Simulation summary

Li2BaHfSi2O8 (P-3) by HSE06 hybrid DFT -> computed band gap 6.7 eV
Na3CoFeO5 (C2) by r2SCAN meta-GGA -> net moment 0.0 μB/atom
Na2S2O7 (Fmm2) by HSE06 hybrid DFT -> volume 14 Å³/atom; vs experiment: Na2S2O7 (P-1): volume 12.47 Å³/atom (diffraction)
Na2AgBiO4 (P2/c) by r2SCAN meta-GGA -> energy of formation -1.2 eV/atom
IrB (P63/mmc) by r2SCAN meta-GGA -> shear modulus 95 GPa, Young's modulus 256 GPa
Ni2RhPtSi2 (P-62m) by r2SCAN meta-GGA -> net moment 0.0 μB/atom
URhSn (P-62m) by r2SCAN meta-GGA -> density 11.89 g/cm³, energy above competing phases -78 meV/atom, cohesive energy 5.37 eV/atom, states at Fermi level 0.83 per eV per atom
GaSi6P (I-4) by r2SCAN+rVV10 -> density 2.80 g/cm³, energy above competing phases 113 meV/atom, cohesive energy 4.45 eV/atom
TlZrS2 (P63/mmc), no spin by r2SCAN meta-GGA -> volume 26 Å³/atom
BaVS3 (C2/c) by r2SCAN meta-GGA -> density 4.07 g/cm³, cohesive energy 4.66 eV/atom; vs experiment: BaVS3 (hexagonal, P63/mmc): density 4.28 g/cm³ (X-ray diffraction)
TlBiTe2 (P-3m1) by HSE06 hybrid DFT -> computed band gap 0.5 eV
GdAu2 (P6/mmm) by r2SCAN meta-GGA -> density 13.86 g/cm³, energy above competing phases 58 meV/atom, cohesive energy 4.42 eV/atom, states at Fermi level 0.64 per eV per atom
TlGdTe2 (R-3m) by r2SCAN meta-GGA -> net moment 0.0 μB/atom
AgTaCl7 (P-1) by r2SCAN meta-GGA -> energy of formation -1.2 eV/atom
Li3BeO(PO4) (Pna2_1) by r2SCAN meta-GGA -> density 2.62 g/cm³, energy above competing phases 59 meV/atom, cohesive energy 5.22 eV/atom
Pb2ReO4F3 (P1) by r2SCAN+rVV10 -> volume 15 Å³/atom
RhHgPb (P4/mbm) by r2SCAN+rVV10 -> net moment 0.0 μB/atom
FeReN2 (P6_3/mmc) by r2SCAN meta-GGA -> energy of formation 0.1 eV/atom
Y4Pd3 (I-43d) by r2SCAN meta-GGA -> net moment 0.0 μB/atom
KCrS2 (R-3m) by DFT (PBE) -> energy of formation -1.0 eV/atom
tetragonal BiCoO3 by r2SCAN+U -> computed least direct gap 2.20 eV
Sr2Pb (Pnma) by DFT (PBE) -> density 5.31 g/cm³, energy above competing phases -70 meV/atom, cohesive energy 2.61 eV/atom, states at Fermi level 0.01 per eV per atom
tetragonal Ruddlesden-Popper Sr3Hf2O7 by HSE06+D3 -> energy of formation -3.4 eV/atom
CoNbI6 (Pc) by r2SCAN+U+rVV10 -> energy of formation -0.4 eV/atom
CrNbVO6 (P42nm) by PBE+U -> energy of formation -2.6 eV/atom
Mg5SnTe3 (R3m) by r2SCAN meta-GGA -> energy of formation -0.8 eV/atom
GdOBr (Pmmn) by DFT (PBE) -> largest atomic moment 6.78 μB, magnetisation 0.00 T, lead of parallel spins over the best other order -8 meV per magnetic atom
CuBeSb (F-43m) by r2SCAN meta-GGA -> computed band gap 0.0 eV
Fe3VO6 (Pna2_1), transition: Curie by r2SCAN+U fit to orders -> Curie-Weiss temperature by the fit to orders -1088 K
Ti3Ta3Se8 (P-6) by r2SCAN+rVV10 -> largest atomic moment 0.47 μB, magnetisation 0.00 T, size of the spin polarisation at Fermi level 0.0 %, lead of parallel spins over the best other order -6.4 meV per magnetic atom
YNi2B2 (C2/c) by r2SCAN meta-GGA -> net moment 0.0 μB/atom
CsBa2LaS4 (Cmmm) by r2SCAN+rVV10 -> energy of formation -2.3 eV/atom